Simulation summary

We ran r2SCAN on Ru₄Co₅ in I4/mmm (on the lattice of Co5Pt4) and found that its calculated band-gap energy is 0.00 eV. We ran r2SCAN on Ag2CdSiS2Se2 in C2 and found that its calculated band-gap energy is 1.09 eV. When PbTl₂Br₄ in C2/m (-3.6% uniaxial strain along [100], other dimensions held) is calculated with r2SCAN, the calculated band-gap energy is 2.33 eV. We ran r2SCAN on Ga₅Al₂As₄Bi₃ in R3m and found that its calculated band-gap energy is 0.00 eV. We ran PBEsol on Cu₂TiScSi₂ in P2₁/m and found that its calculated band-gap energy is 0.00 eV. We ran HSE06 on AlPd₃AuNi in P6̄m2 (on the lattice of NiAuPd3In) and found that its calculated band-gap energy is 0.00 eV. When WGe2 in I4/mmm (+3.6% biaxial strain in the (001) plane, other dimensions held) is calculated with MS0, the calculated band-gap energy is 0.00 eV. We ran PBEsol on SnPb₅S₆ in C2/m and found that its calculated band-gap energy is 0.00 eV. When CoMo2Si2 in C2/m is calculated with MS1, the calculated band-gap energy is 0.00 eV. We ran HSE06 on BeMnSeTe in P3m1 and found that its calculated band-gap energy is 1.08 eV. We ran PBEsol on Sn₃Rh₅ in Cmmm (-3.6% biaxial strain in the (001) plane) and found that its calculated band-gap energy is 0.00 eV. We ran HSE06 on MoNb₂O₈ in Cmm2 and found that its calculated band-gap energy is 2.50 eV. We ran LDA on Al₄CuCo₃ in P2/m (+3.6% uniaxial strain along [001]) and found that its calculated band-gap energy is 0.00 eV. When ordered Cu₂HgSn₀.₅Ge₀.₅S₄ in Amm2 is calculated with HSE06, the calculated band-gap energy is 0.93 eV. We ran PBEsol on ordered Mg₀.₂₅Cd₀.₇₅S₀.₅Se₀.₅ in R3m (+3% biaxial strain in the (0001) plane, other dimensions held) (remark: doubtful: the gap is so narrow that the bands may be crossed or inverted) and found that its calculated band-gap energy is 0.09 eV. When chalcopyrite ZnSiP2 in I-42d (-0.8% biaxial strain in the (001) plane) is calculated with r²SCAN50, the calculated band-gap energy is 4.21 eV. In experiments on unstrained ZnSiP2 (chalcopyrite, I-42d), the band gap is 2.07 eV (298 K, pseudodirect, possibly indirect). We ran PBEsol on Au3Ga3S3Te2Se in Cm and found that its calculated band-gap energy is 0.00 eV. We ran HSE06 on tetragonal calcium titanate (+1.5% uniaxial strain along [110], other dimensions held) and found that its calculated band-gap energy is 3.76 eV. In experiments on unstrained CaTiO3 (Pnma), the band gap is 3.51 eV (powder, 295 K, UV-vis). When TaMo6Cr in C2/m (C2/m order) is calculated with r2SCAN, the calculated band-gap energy is 0.00 eV. When PbZrMg₂O₆ in R3 is calculated with HSE06, the calculated band-gap energy is 3.97 eV. We ran rev-vdW-DF2 on HfSn2Se6 in R-3 (+2% biaxial strain in the (0001) plane, other dimensions held) and found that its calculated band-gap energy is 0.00 eV. When GeSiCSn in I212121 (-1% uniaxial strain along [010]) is calculated with HSEsol, the calculated band-gap energy is 0.87 eV. We ran HSE06 on ordered Cd₀.₇₅Hg₀.₂₅S in Amm2 (+0.75% biaxial strain in the (010) plane) and found that its calculated band-gap energy is 1.73 eV. We ran HSE06 on A15 PdV₃ in Pm3̄n (+1.5% uniaxial strain along [111], other dimensions held) and found that its calculated band-gap energy is 0.00 eV. As measured, unstrained PdV3 (A15, Pm-3n) has a band gap of 0 eV (a metal, no gap).